Computed values

Formula & Symmetry & System & Theory & Calculated band gap E$_g$ [eV] & observed \\
\hline
NaGaSb & C2/m & lattice parameters set to NaGaAs values & HSE06 & 0.49 & - \\
MgGaF$_5$ & C2/c & -3.6% biaxial strain in (100), no Poisson relaxation & GW (G0W0@HSE06) & 10.95 & - \\
CdSiP$_2$ & P$\bar{4}$m2 & - & HSE06 & 1.21 & CdSiP2 (I-42d): band gap 2.2 eV \\
ScCoCuSn & F-43m & - & PBEsol & 0.00 & - \\
TiCu2 & Cmcm & - & PBEsol & 0.00 & - \\
C$_{26}$H$_{20}$N$_2$O$_4$Se$_4$ & C2/c & - & HSE06+D3(BJ) & 1.54 & - \\
ordered In$_{0.5}$Al$_{0.5}$S & Cm & - & r2SCAN & 0.97 & - \\
Ni$_{12}$InSi$_3$ & P4/mmm & - & BEEF-vdW & 0.00 & - \\